Computed values

DFT (PBE) run on ZnTe in P6422 (remark: without LO-TO splitting) finished: top optical phonon = 184 cm-1; vs expt.: ZnTe (F-43m): highest zone-centre phonon 176.8 cm⁻¹ (inelastic neutron scattering at room temperature)
DFT (PBE) run on TiV2NbO8 in C2/m, no. 12, (010)-plane biaxial strain: +1%, cell clamped out of plane finished: net moment = 0.25 μB/atom